{"compound": "monoclinic Zr₂₃O₄N₂₈", "space_group": "C2/m", "method": "r²SCAN", "mean atomic volume [Å³/atom]": 14}
{"compound": "triclinic NiGa₁₅AlSn₇O₄₀", "space_group": "P1", "method": "r²SCANh", "crystal density [g cm⁻³]": 5.80}
{"compound": "rhombohedral Y₂MgO₂Se₂ (01-18)", "space_group": "R-3m", "method": "r²SCAN+rVV10", "γ_surf [J m-2]": 0.9}
{"compound": "tetragonal TaGaSb", "space_group": "P4/nmm", "method": "GGA-PBEsol", "net magnetization [μB per atom]": 0.0}
{"compound": "monoclinic SrO₂·8H₂O", "space_group": "P2/c", "method": "r²SCAN", "net magnetization [μB per atom]": 0.0}
{"compound": "monoclinic Si₃N₄", "space_group": "C2/m", "experimental value": "Si3N4 (P63/m): bulk modulus 270 GPa (equation of state)", "method": "r²SCAN", "bulk modulus B [GPa]": 155}
{"compound": "monoclinic NiPtSi₂ (2 1 0)", "space_group": "P2₁/m", "system": "ISPIN = 1", "method": "r²SCAN", "electron work function [eV]": 5.2}
{"compound": "rhombohedral KOsF₆ (11-20)", "space_group": "R-3", "method": "r²SCAN+rVV10", "electron affinity (semilocal DFT) [eV]": 5.68, "semilocal IP [eV]": 7.92}